Calculated properties

crystal	space group	system	experiment	method	result
HP-bismuth(III) oxide	-	+1.6% biaxial strain in the (0001) plane	unstrained Bi2O3 (P-421c): volume = 16.91 Å³/atom (diffraction)	PBEsol	volume 15.9 Å³ per atom
Al3P2Sb	#119	+1% uniaxial strain along [001]	-	r2SCAN	mean transverse strain -0.317 %